First-principles data

According to r²SCAN, YZrONS (P-3m1) has a volume of 15.5 Å³ per atom. At the r2SCAN+rVV10 level, CdAlSbTe (Cc) shows a volume of 31.7 Å³ per atom. According to r2SCAN+rVV10, BiTl (P4/mmm) has a volume of 30.9 Å³ per atom. According to r2SCAN+U, Ga2MnCo2O8 (C2/m) has a volume of 10.2 Å³ per atom. At the GGA-PBEsol level, Sr2LaBiAlO4 (P4/nmm) shows a volume of 17.5 Å³ per atom. According to r2SCAN+U, K2FeO3 (Cmcm) has a volume of 15.2 Å³ per atom. According to MS2, ilmenite-type SnTiO3 (R-3) has a volume of 16.1 Å³ per atom. At the r²SCAN level, Mo6ThSe2S6 (R-3) shows a volume of 18.9 Å³ per atom. At the r²SCAN level, RhOs3SrB4 (I-4) shows a volume of 12.1 Å³ per atom. According to r²SCAN, AlZnRu2Sc4 (P4/mmm) has a volume of 17.4 Å³ per atom. According to r2SCAN+rVV10, Cs2SbBr6 (Fm-3m) has a volume of 34.8 Å³ per atom. According to r²SCAN, LaBa3Si4 (Pmm2) has a volume of 30.1 Å³ per atom. At the r²SCAN level, CdAu2Pd3 (P-3m1) shows a volume of 16.4 Å³ per atom. At the r2SCAN+rVV10 level, AlTeI (Pnma) shows a volume of 36.7 Å³ per atom. According to r2SCAN+rVV10, Er3AsSeS (Imm2) has a volume of 22.0 Å³ per atom. According to r2SCAN+rVV10, CuNa2SbTe4 (I-42m) has a volume of 34.6 Å³ per atom. According to r²SCAN, MgAl4SiP6 (P-421m) has a volume of 20.6 Å³ per atom. According to r²SCAN, Zn4CdHf (F-43m) (nonmagnetic calculation) has a volume of 16.2 Å³ per atom. At the r²SCAN level, AlLiSiTe4 (Pm) shows a volume of 31.4 Å³ per atom. According to r²SCAN, Hf4B2N3 (P-3m1) has a volume of 11.1 Å³ per atom. According to r²SCAN, Tm15H4O15F11 (P3m1) has a volume of 12.2 Å³ per atom. At the r²SCAN level, BC (Fm-3m) shows a volume of 5.8 Å³ per atom. According to r2SCAN+rVV10, Sn3As2Te (P-3m1) has a volume of 25.8 Å³ per atom. At the r²SCAN level, Cu5Li2S5 (C2) shows a volume of 15.7 Å³ per atom. According to r2SCAN+U, WMg4O5 (R-3m) has a volume of 9.4 Å³ per atom. In experiments on WO3 (P21/c), the volume is 13.24 Å³/atom (diffraction). At the r²SCAN level, WO3 (P6) shows a volume of 14.2 Å³ per atom. According to r²SCAN, ordered HfTe0.75Se1.25 (Pm) has a volume of 29.2 Å³ per atom. According to r2SCAN+rVV10, ordered Hg0.5Cd0.25Zn0.25Se0.25S0.75 (Cm) has a volume of 24.5 Å³ per atom. According to r²SCAN, Pd2Zr4N (Fd-3m) has a volume of 17.4 Å³ per atom. At the r²SCAN level, YAu2Al (Fm-3m) shows a volume of 19.6 Å³ per atom. At the r2SCAN+rVV10 level, BaGe2PN5 (P2_12_12_1) shows a volume of 13.2 Å³ per atom. According to r²SCAN, Ta4C3SCl (P3m1) has a volume of 14.0 Å³ per atom.